Compound & Space group & Method & Atomic volume [Å³ per atom] & lab value \\
\hline
WMoN & R3m & DFT-PBEsol & 11.9 & - \\
Fe3 Pd1 & Cmmm, no. 65 & PET-OMat-S (machine-learned potential) & 12.8 & Fe3 Pd1 (Pm-3m): volume 13.91 Å³/atom (diffraction) \\
Hf2 Ni3 Si4 & Cmce, no. 64 & DFT-r2SCAN & 13.2 & - \\
Cd5 Hg1 S6 & Pm, no. 6 & Stillinger-Weber (force field) & 24.9 & - \\
ilmenite magnesium metastannate & - & DFT-PBEsol & 11.3 & - \\
FeCo2Ni & R3m & EAM (force field) & 11.2 & - \\
CaMgF4 & P4/mmm & DFT (LDA) & 11.2 & - \\
Ba1 Si4 Sr1 & C222_1, no. 20 & DFT-PBEsol & 23.7 & - \\
W2C (tungsten semicarbide) & Pbcn, no. 60 & DFT-r2SCAN & 12.4 & - \\
Mg1 O8 Sn6 Zn1 & P1, no. 1 & LDA+U & 16.4 & - \\
C1 Cr1 N1 Zr1 & P3m1, no. 156 & PET-OMat-S (machine-learned potential) & 11.2 & - \\
Ag2S & Cmcm & PET-OMat-S+D3(BJ) (machine-learned potential) & 18.9 & Ag2S (P21/c): volume 18.95 Å³/atom (diffraction) \\
Pd (palladium) & Fm-3m, no. 225 & DFT-r2SCAN & 15.0 & volume 14.75 Å³/atom (diffraction) \\
Sb2 Sn1 Te4 & R-3m, no. 166 & rev-vdW-DF2 & 32.6 & volume 31.94 Å³/atom (diffraction) \\
Al1 Ga1 In2 P4 & Cm, no. 8 & SevenNet-l3i5 (machine-learned potential) & 23.5 & - \\
costibite CoSbS & Pmn21 & DFT-PBE & 17.3 & volume 17.15 Å³/atom (diffraction) \\